Computed values

wurtzite ZnS (P63mc) by HSE06 -> average volume per atom 20.0 Å^3/atom [experimental value: volume = 19.81 Å³/atom (diffraction)]
YSeS (Pmmm), 1/1 SL by r2SCAN-L -> onset of the high-absorption region (α ≥ 10/μm) 2.997 eV, optical reflectivity at a wavelength of 589 nm 25.83 %, index of refraction n for 589 nm light 3.057, imaginary refractive index (589 nm) 0.166, index of refraction n for 193 nm light 1.915, imaginary refractive index (193 nm) 1.970
TaRuGe (Pnma) by PBEsol -> average volume per atom 15.1 Å^3/atom
BaRh₃Pb₂ (P6/mmm) by PET-OMat-S (machine-learned potential) -> average volume per atom 22.9 Å^3/atom
MgCuAgSnTe₄ (P222), 1/1 SL by HSE06 -> calculated band-gap energy 0.00 eV
ZnCdC₂N₄ (P-3m1), 3/3 SL by PBEsol -> average volume per atom 11.8 Å^3/atom
Ta2AsP (Cm) by r2SCAN -> calculated band-gap energy 0.00 eV
TaNbB₄ (P6/mmm), 1/1 SL by PET-OMAD-S (machine-learned potential) -> formation energy -0.76 eV atom⁻¹